First-principles data

ReMoO6 (space group P4/mmm), biaxial ε_∥ = -1%, (001) plane
functional: LDA
volume: 12.9 Å³ per atom

Pd5CdSe (space group P4/mmm)
functional: GGA-PBEsol
volume: 15.9 Å³ per atom

rock-salt LiBr (space group Fm-3m), at 0.5 GPa
functional: PBE+D3(BJ)
volume: 19.2 Å³ per atom
expt.: LiBr (Fm-3m) at ambient pressure: volume 20.81 Å³/atom (diffraction)

In2TeS (space group Fmmm), biaxial ε_∥ = +1%, (001) plane
functional: MACE-MPA-0 (machine-learned potential)
volume: 31.5 Å³ per atom

Ge2BiSbS5 (space group R3m)
functional: optB88-vdW
volume: 24.7 Å³ per atom

CuAl4 (space group I4/mmm)
functional: EAM (force field)
volume: 15.8 Å³ per atom

PbSiGe2 (space group R3m), uniaxial [0001] strain of +2.4%
functional: GGA-PBE
volume: 27.6 Å³ per atom

Sn2ZrTiO6 (space group P4mm), at 8 GPa
functional: PET-MAD-S 1.6 (machine-learned potential)
volume: 12.8 Å³ per atom